Formula  Symmetry  System  measured  Theory  Remark  Result
Zn2Cd3MgO6  P3m1, no. 156  -  -  LDA  doubtful: it includes the strain energy of another functional's geometry  E_form -1.59 eV/atom
t-hafnium oxide  -  +1.5% [100]/[001] shear strain  unstrained HfO2 (monoclinic, P21/c): smallest direct gap 5.61 eV (powder, 300 K, diffuse reflectance)  PBE  -  theoretical min. direct gap 4.764 eV
wurtzite mercury telluride  P6_3mc, no. 186  under biaxial strain of +1.2% in the (11-20) plane  unstrained HgTe (F-43m): volume 34.01 Å³/atom (diffraction)  BLYP  -  cell volume per atom 40.9 Å³/atom
L10 iron palladium  -  under 1.5 GPa  FePd (disordered fcc, Fm-3m) at ambient pressure: saturation moment per atom 1.5 μB (298 K, atomically disordered)  WC  -  net spin moment 1.65 μB/atom
Sc2ReO5  P4/n  -  -  PBEsol  -  harmonic average of the effective mass of holes over crystal directions 1.683 m₀
Ga2InSc3N6  P3m1, no. 156  -  -  WC  doubtful: it includes the strain energy of another functional's geometry  E_form -1.27 eV/atom
NbTaN2  P3m1, no. 156  -  -  PBEsol  -  mean density of states in a window of roughly ±0.4 eV centred on EF 0.300 states/eV per atom
PtFeSi  Fdd2, no. 43  -  -  PBE  -  E_form -0.18 eV/atom
In4AuSb5  R3m  -  -  PBE  -  theoretical electronic band gap 0.00 eV
ZnHgOS  P3m1, no. 156  -  -  PBEsol  -  mean density of states in a window of roughly ±0.2 eV centred on EF 0.187 states/eV per atom; Fermi-surface average of vF 1.951 10⁵ m/s
Nb2Ta3C5  C2/m, no. 12  -  -  r2SCAN  -  lattice constant a 10.50 Å; unit cell dimension b 3.161 Å; c-axis length 7.750 Å; density ρ 11.70 g/cm3; ⟨dNN⟩ 2.223 Å; interaxial angle β in the conventional cell 119.5 degrees
CrO  P42/mmc  -0.8% biaxial strain in the (001) plane  -  PBEsol  doubtful  harmonic average of the effective mass of holes over crystal directions 6.288 m₀